Computed values

[SCAN] K₂TaBiO₆ in P4/mmm (remark: doubtful): density of states within about 0.2 eV of the Fermi energy = 0.119 states/eV per atom
[DFT (PBE)] CoNiGeSi in P2₁, +3.6% [010] uniaxial strain: density of states within about 0.2 eV of the Fermi energy = 0.498 states/eV per atom, energy relative to the unstrained structure = 6.594 meV per atom, σ_uniaxial (tensile > 0) = 4.521 GPa
[DFT (PBE)] beta-cobalt: density of states within about 0.2 eV of the Fermi energy = 1.125 states/eV per atom, Fermi-surface average of v_F = 3.795 10⁵ m/s, spin polarisation near the Fermi level = -73.66 %, maximum local spin moment = 1.670 μ_B [experiment: Co (cubic close-packed (fcc), nanocrystalline, Fm-3m): ordered moment 1.8 μB (film, 21.6 nm, for Co, 300 K, SQUID magnetometry)]
[DFT (PBEsol)] CoTi in Pm-3m: density of states within about 0.2 eV of the Fermi energy = 1.115 states/eV per atom, Fermi-surface average of v_F = 3.264 10⁵ m/s, spin polarisation near the Fermi level = 10.46 %, maximum local spin moment = 0.673 μ_B
[DFT (PBEsol)] ReSSe, sheet, on the lattice of WSSe: density of states within about 0.2 eV of the Fermi energy = 1.098 states/eV per atom
[r2SCAN meta-GGA] TiSnTaTe₆, freestanding sheet: density of states within about 0.2 eV of the Fermi energy = 0.327 states/eV per atom
[DFT-LDA] Ga2AlBSb4 in R3m: density of states within about 0.2 eV of the Fermi energy = 0.028 states/eV per atom
[DFT (PBE)] GaAlNP in Pmm2, (001)-plane biaxial strain: +0.5% (remark: doubtful): density of states within about 0.2 eV of the Fermi energy = 0.030 states/eV per atom
[DFT (PBE)] AuAl in Pm-3m: density of states within about 0.2 eV of the Fermi energy = 0.382 states/eV per atom, Fermi-surface average of v_F = 10.53 10⁵ m/s, E − E(P21/m) = 146.6 meV per atom
[revPBE] Mn₂CoCuSb₂ in P-4m2: density of states within about 0.2 eV of the Fermi energy = 0.271 states/eV per atom, spin polarisation near the Fermi level = 96.89 %, maximum local spin moment = 3.671 μ_B
[DFT (PBEsol)] rock-salt titanium nitride: density of states within about 0.2 eV of the Fermi energy = 0.404 states/eV per atom, Fermi-surface average of v_F = 7.320 10⁵ m/s, Voigt–Reuss–Hill shear modulus = 201.0 GPa, Hill-averaged Young's modulus = 493.1 GPa, elastic tensor component C11 = 641.8 GPa, elastic tensor component C12 = 130.5 GPa [experiment: shear modulus 210 GPa (polycrystal, 298 K), Young's modulus 440 GPa, C11 631 GPa (cubic), C12 171 GPa (cubic)]
[DFT (PBEsol)] Y2GaP3 in P-6m2 (remark: doubtful): density of states within about 0.2 eV of the Fermi energy = 0.298 states/eV per atom
[GFN1-xTB (tight binding)] GeSi₃C₃Sn in P3m1, (10-10)-plane biaxial strain: +1.5%: density of states within about 0.2 eV of the Fermi energy = 0.133 states/eV per atom, energy relative to the unstrained structure = 5.744 meV per atom, average in-plane stress (tensile positive) = 4.358 GPa
[DFT (PBEsol)] NbMoSe₄, freestanding sheet: density of states within about 0.2 eV of the Fermi energy = 0.665 states/eV per atom
[DFT (PBEsol)] Ag₃In in Cmmm: density of states within about 0.2 eV of the Fermi energy = 0.302 states/eV per atom
[revPBE] Ag₂MnSnS₄ in I-42m, under biaxial strain of +2% in the (001) plane, other dimensions fixed (remark: doubtful): density of states within about 0.2 eV of the Fermi energy = 0.048 states/eV per atom, spin polarisation near the Fermi level = 21.03 %
[DFT (PBE)] B20 manganese monosilicide in P2₁3, +1% [110] uniaxial strain: density of states within about 0.2 eV of the Fermi energy = 0.607 states/eV per atom, spin polarisation near the Fermi level = -55.18 %, maximum local spin moment = 1.042 μ_B, energy relative to the unstrained structure = 1.119 meV per atom, σ_uniaxial (tensile > 0) = 3.358 GPa [experiment: unstrained MnSi (cubic B20, P213): ordered moment 0.4 μB (for Mn, helimagnetic ordered state)]
[r2SCAN meta-GGA] TiTaMo₄ in P2/m, (001)-plane biaxial strain: +0.75%: density of states within about 0.2 eV of the Fermi energy = 0.776 states/eV per atom, energy relative to the unstrained structure = 1.612 meV per atom, average in-plane stress (tensile positive) = 2.402 GPa
[DFT (PBE)] TiMo₃N₂ in Imm2: density of states within about 0.2 eV of the Fermi energy = 0.383 states/eV per atom
[DFT (PBEsol)] Pb₂HfRuO₆ in I4/m, (110)-plane biaxial strain: +2.4%: density of states within about 0.2 eV of the Fermi energy = 0.301 states/eV per atom, spin polarisation near the Fermi level = -89.67 %, maximum local spin moment = 1.358 μ_B, energy relative to the unstrained structure = 16.43 meV per atom, average in-plane stress (tensile positive) = 8.357 GPa
[r2SCAN meta-GGA] MgFeO2 in P4/mmm: density of states within about 0.2 eV of the Fermi energy = 0.276 states/eV per atom, Fermi-surface average of v_F = 4.465 10⁵ m/s, spin polarisation near the Fermi level = -61.52 %, maximum local spin moment = 3.245 μ_B
[DFT (PBE)] CoPt in Pm-3m: density of states within about 0.2 eV of the Fermi energy = 1.627 states/eV per atom, Fermi-surface average of v_F = 2.450 10⁵ m/s, spin polarisation near the Fermi level = -86.60 %, maximum local spin moment = 1.961 μ_B [experiment: CoPt (P4/mmm): ordered moment 1.7 μB (for Co, on a powder)]
[DFT (PBE)] T′-praseodymium cuprate, under biaxial strain of +2.4% in the (001) plane, other dimensions fixed: density of states within about 0.2 eV of the Fermi energy = 1.767 states/eV per atom, spin polarisation near the Fermi level = 95.23 %, maximum local spin moment = 1.723 μ_B, energy relative to the unstrained structure = 17.60 meV per atom, average in-plane stress (tensile positive) = 8.717 GPa [experiment: unstrained Pr2CuO4 (I4/mmm): ordered moment 0.4 μB (for Cu, neutron diffraction)]
[r2SCAN meta-GGA] ZrTa₂C₃ in P-3m1: density of states within about 0.2 eV of the Fermi energy = 0.267 states/eV per atom